DFT results

Calculations on BST50 (space group R3m) with r²SCAN yield a formation energy of -3.42 eV per atom. Calculations on barium imide (space group P4/nmm) with r²SCAN+rVV10 yield a density of 4.65 g/cm³ and a cohesive energy of 3.88 eV/atom. With HSE06, we obtain for sodium lanthanum telluride (NaLaTe2) (space group R-3m) a calculated least direct gap of 2.85 eV. With r²SCAN, we obtain for Tb2Al3C3H2 (space group R3m) a formation energy of -0.49 eV per atom. Calculations on the (100) face of rhodium antimonide (Rh2Sb) (space group Pnma) with RPBE yield an adsorption energy of H by RPBE of -0.06 eV, an adsorption energy of CH3 by RPBE of 0.78 eV and an adsorption energy of H less that of CH3 by RPBE of -0.84 eV. Calculations on CsRb2KF4 (space group P4/mmm) with BEEF-vdW yield a volume of 25.3 Å³ per atom. Calculations on potassium nickel boride (KNi12B6) (space group R-3m) with r²SCAN yield a net magnetic moment of 0.00 μB per atom. Calculations on the (121) surface of La3Cu4Ge4 (space group Immm) with RPBE (remark: relaxed again to a volume 8% larger than its try's) yield an adsorption energy of H by RPBE of -0.39 eV. Calculations on a CsCl-type rhodium aluminide(110) slab with PBE yield a surface energy of 1.76 J/m². With r²SCAN, we obtain for pseudowollastonite (calcium metasilicate) (space group C2/c) a binding energy of a hydrogen-like donor of 132.37 meV, an orbital radius of a hydrogen-like donor of 6.4 Å and a static permittivity that screens a point charge of 9.1. Calculations on ice VIII (H2O) (space group I41/amd) with r²SCAN yield a volume of 6.3 Å³ per atom. In the lab, it shows a volume of 6.20 Å³/atom (diffraction). Calculations on La2BiO2 (space group I4/mmm) with r²SCAN yield a formation energy of -2.93 eV per atom. With r²SCAN, we obtain for Pd2B (space group Pnnm) a volume of 12.7 Å³ per atom. In the lab, Pd2B (Pnnm) shows a volume of 12.47 Å³/atom (diffraction). Calculations on Mg-doped CuGaO2 (10^17.7 cm⁻³) grown at 625 °C with an anion share of 0.5 and a Cu share of 1 with r²SCAN (remark: an upper limit) yield a log10 of the compensating charge per cm³ of 12. With PBE, we obtain for the Pa-Os compound PaOs3 (space group Pm-3m) a formation energy of -0.13 eV per atom. With r²SCAN, we obtain for mercury telluride (Hg3Te2) (space group P-3m1) a net magnetic moment of 0.00 μB per atom.